When ordered Rb2Cd0.5Zn0.5Sn in C2/m is calculated with r²SCAN, the calculated largest eigenvalue gap in the neighborhood of the Fermi level is 0.456 eV and the calculated gap between the highest occupied and lowest unoccupied levels is 0.456 eV.
When the neutral point defect As_i in ordered Ga0.75Al0.25P0.5As0.5 in Amm2 (32-atom cell) is calculated with HSE06, the calculated largest eigenvalue gap in the neighborhood of the Fermi level is 0.804 eV, the calculated gap between the highest occupied and lowest unoccupied levels is 0.446 eV, the M_tot per cell is 1 Bohr magnetons and the maximum atom-resolved spin moment is 0.188 Bohr magnetons.
We ran DD-r²SCANH on 4H-SiC in P63mc and found that its calculated largest eigenvalue gap in the neighborhood of the Fermi level is 3.510 eV and its calculated gap between the highest occupied and lowest unoccupied levels is 3.510 eV. In experiments on it, the band gap is 3.26 eV (4H, below 5 K).
When ordered Mg0.25Zn0.75S in Pmm2 is calculated with PBEsol, the calculated largest eigenvalue gap in the neighborhood of the Fermi level is 2.299 eV and the calculated gap between the highest occupied and lowest unoccupied levels is 2.299 eV. Experiment gives Mg0.25Zn0.75S (alloy, P63mc) a band gap of 3.95 eV (film, 300 K, optical transmission).
We ran HISS on Sc2Se2Te in Immm and found that its calculated largest eigenvalue gap in the neighborhood of the Fermi level is 1.915 eV and its calculated gap between the highest occupied and lowest unoccupied levels is 1.915 eV.
We ran rev-vdW-DF2 on scheelite-type ZrGeO4 and found that its calculated largest eigenvalue gap in the neighborhood of the Fermi level is 3.972 eV and its calculated gap between the highest occupied and lowest unoccupied levels is 3.972 eV.
When a neutral Br vacancy (2-fold site) in KBr3 in R-3m (32-atom cell) is calculated with HSE06, the calculated largest eigenvalue gap in the neighborhood of the Fermi level is 2.850 eV, the calculated gap between the highest occupied and lowest unoccupied levels is 0.159 eV, the M_tot per cell is 1 Bohr magnetons and the maximum atom-resolved spin moment is 0.397 Bohr magnetons.
When a neutral O interstitial in CsKS in P4/nmm (24-atom cell) is calculated with r²SCAN, the calculated largest eigenvalue gap in the neighborhood of the Fermi level is 2.791 eV and the calculated gap between the highest occupied and lowest unoccupied levels is 2.791 eV.
We ran r²SCAN on the neutral point defect V_F in Fr2RbGaF6 in Fm-3m (30-atom cell) and found that its calculated largest eigenvalue gap in the neighborhood of the Fermi level is 4.317 eV and its calculated gap between the highest occupied and lowest unoccupied levels is 1.034 eV.
We ran PBEsol on the neutral point defect V_O in antifluorite Rb2O (24-atom cell) and found that its calculated largest eigenvalue gap in the neighborhood of the Fermi level is 0.721 eV and its calculated gap between the highest occupied and lowest unoccupied levels is 0.556 eV.
We ran HSE06 on the neutral point defect V_Se in Zn2SnSe4 in I-42m (35-atom cell) and found that its calculated largest eigenvalue gap in the neighborhood of the Fermi level is 1.951 eV and its calculated gap between the highest occupied and lowest unoccupied levels is 1.951 eV.
We ran BLYP+D3 on GeS2O8 in C2/m and found that its calculated largest eigenvalue gap in the neighborhood of the Fermi level is 3.602 eV and its calculated gap between the highest occupied and lowest unoccupied levels is 3.602 eV.
When the point defect Sn_Ga (site 2 of 8) in ordered GaSe0.625S0.375 in P3m1 (1 in 24) is calculated with HSE06+D3(BJ), the calculated largest eigenvalue gap in the neighborhood of the Fermi level is 0.710 eV, the calculated gap between the highest occupied and lowest unoccupied levels is 0.344 eV and the maximum atom-resolved spin moment is 0.155 Bohr magnetons.
We ran PBEsol on the point defect Sc_Gd in GdCuO2 in P6_3/mmc (1 in 8) and found that its calculated largest eigenvalue gap in the neighborhood of the Fermi level is 2.096 eV and its calculated gap between the highest occupied and lowest unoccupied levels is 2.096 eV.
When the point defect As_S (site 2 of 4) in HgZn2S3 in R3 (1 in 24) is calculated with PBEsol, the calculated largest eigenvalue gap in the neighborhood of the Fermi level is 0.858 eV and the calculated gap between the highest occupied and lowest unoccupied levels is 0.000 eV.
We ran TASK on Ba2SrBr6 in P31m and found that its calculated largest eigenvalue gap in the neighborhood of the Fermi level is 5.663 eV and its calculated gap between the highest occupied and lowest unoccupied levels is 5.663 eV.
When Cl substituting for S (site 1 of 2) in Ag2CdSnS3Se in Cm (16.7% Cl) is calculated with HSE06 (remark: doubtful), the calculated largest eigenvalue gap in the neighborhood of the Fermi level is 0.361 eV.
When the point defect Tl_In (site 2 of 2) in CsYIn2Cl6 in R3 (1 in 6) is calculated with DD-RSH-CAM, the calculated largest eigenvalue gap in the neighborhood of the Fermi level is 5.194 eV and the calculated gap between the highest occupied and lowest unoccupied levels is 5.194 eV.
We ran mBJ on chalcopyrite CuAlS2 in I-42d and found that its calculated largest eigenvalue gap in the neighborhood of the Fermi level is 2.555 eV and its calculated gap between the highest occupied and lowest unoccupied levels is 2.555 eV. In experiments on it, the band gap is 3.5 eV (optical absorption and thermoreflectance).
When Ba4N2HBr in R-3m is calculated with GW (G0W0@r²SCAN), the calculated largest eigenvalue gap in the neighborhood of the Fermi level is 1.967 eV and the calculated gap between the highest occupied and lowest unoccupied levels is 1.967 eV.
We ran HSE06 on Ga3AlAs2Sb2 in C2 and found that its calculated largest eigenvalue gap in the neighborhood of the Fermi level is 1.296 eV and its calculated gap between the highest occupied and lowest unoccupied levels is 1.296 eV.
We ran HSE06 on Au3NbTe4 in P-43m and found that its calculated largest eigenvalue gap in the neighborhood of the Fermi level is 1.610 eV and its calculated gap between the highest occupied and lowest unoccupied levels is 1.610 eV.
We ran SCAN on FrLiWO4 in I-4 and found that its calculated largest eigenvalue gap in the neighborhood of the Fermi level is 4.967 eV and its calculated gap between the highest occupied and lowest unoccupied levels is 4.967 eV.
When the point defect Sb_S (site 5 of 5) in Cd4Zn2S5Te in P1 (1 in 10) is calculated with B3LYP (remark: doubtful), the calculated largest eigenvalue gap in the neighborhood of the Fermi level is 0.389 eV, the M_tot per cell is 0.999 Bohr magnetons and the maximum atom-resolved spin moment is 0.331 Bohr magnetons.